{"compound": "lithium tungstate-I", "measured": "volume 13.61 Å³/atom (diffraction)", "method": "LAK", "volume [Å³/atom]": 13.5}